Computed values

crystal  symmetry  functional  result  experiment
SnO (stannous oxide)  R-3  PBE  net magnetization 0.00 Bohr magnetons per atom  -
α-MoCl3  C2/m  r2SCAN  magnitude of the largest tight-binding hopping matrix element of the frontier d bands 0.278 eV; energy spread of the frontier d-orbital levels 0.09 eV; frontier d-band width W 1.23 eV; effective lattice dimensionality set by the strong intersite hopping amplitudes 2  -
SiBO3  R-3c  PBE  mass per unit volume 3.18 g/cm^3; energy relative to competing phases 738 meV/atom; cohesive energy (E_coh) 5.77 eV atom⁻¹; D(E_F) 0.39 per eV per atom  -
spinel cobalt orthogermanate  -  r2SCAN  cell volume per atom 10.3 A^3/atom  -
SrLu2PtO5  P4/mbm  r2SCAN+rVV10  net magnetization 0.00 Bohr magnetons per atom  -
NaHF(BF4)  Cc  HSE06  calculated band gap 10.17 eV  -
UPtSn  F-43m  HSE06  calculated lowest direct bandgap 1.06 eV  -
KTl2VO4  P21/m  r2SCAN+rVV10  formation enthalpy -1.92 eV atom⁻¹  -
CaFeO(AsO4)  C2/c  r2SCAN  net magnetization 0.00 Bohr magnetons per atom  -
Fe3RhN  P4/mmm  r2SCAN  net magnetization 2.16 Bohr magnetons per atom  Fe3RhN (Pm-3m): saturation moment per atom = 1.66 μB (powder, saturation magnetisation)
AgI2  P-3m1  r2SCAN+rVV10  cell volume per atom 31.4 A^3/atom  -
LuHO (lutetium oxyhydride)  P4/nmm  HSE06  cell volume per atom 12.9 A^3/atom  -